Compound	Space group	expt.	Functional	Volume [Å³ per atom]
K$_{3}$Pt$_{2}$O$_{4}$	Cmcm, No. 63	volume 18.21 Å³/atom (diffraction)	r2SCAN	18.0
SmTiO3	Pnma	-	r2SCAN+U	12.1
BaCu8As4	I4/m	volume 16.69 Å³/atom (diffraction)	r2SCAN	16.5
1212-type TlSr$_{2}$YCu$_{2}$O$_{7}$	-	-	r2SCAN	13.2
SrRu$_{2}$P$_{2}$	I4/mmm, No. 139	-	r2SCAN	18.4
NbOI$_{3}$	C2, No. 5	-	r2SCAN+rVV10	31.3
laurionite-type Ba(OH)I	-	-	r2SCAN+rVV10	24.6
Lu$_{2}$MnS$_{4}$ thiospinel	-	volume 23.26 Å³/atom (diffraction)	r2SCAN	23.1
3R-ZnIn$_{2}$S$_{4}$	-	volume 22.65 Å³/atom (diffraction)	r2SCAN+rVV10	22.7
CdZn$_{2}$S$_{3}$	Cc, No. 9	-	r2SCAN	21.3
Ba$_{4}$Ir$_{2}$O$_{9}$	P$\bar{3}$m1, No. 164	-	r2SCAN	15.9
SmSF	P4/nmm	volume 17.18 Å³/atom (diffraction)	r2SCAN	17.2
CuBe$_{2}$GaSe$_{4}$	I$\bar{4}$2m, No. 121	-	r2SCAN	19.4
BiTi$_{8}$O$_{7}$	Cmmm, No. 65	-	r2SCAN	12.4
BeAs$_{2}$	C2/c, No. 15	-	r2SCAN	18.9
InMo$_{4}$O$_{6}$	P4/mbm, No. 127	-	r2SCAN	12.2
demicheleite-(Cl) (BiSCl)	Pnma	volume 25.33 Å³/atom (diffraction)	r2SCAN+rVV10	25.7
CoSn(SO$_{4}$)$_{2}$	P$\bar{1}$, No. 2	-	r2SCAN+U	13.1
MnTaO$_{4}$	P$\bar{1}$, No. 2	-	r2SCAN+U	11.1
BeCdSn2P4	I-4	-	r2SCAN	22.6
ordered YAgSe$_{0.5}$S$_{1.5}$	Cm, No. 8	-	r2SCAN	22.6
Ag$_{3}$PSe$_{4}$	I$\bar{4}$2m, No. 121	-	r2SCAN+rVV10	24.7
Cs2UTe3	C2/m, no. 12	-	r2SCAN+rVV10	43.7
CrVAsO6	P42nm	-	r2SCAN+U	9.6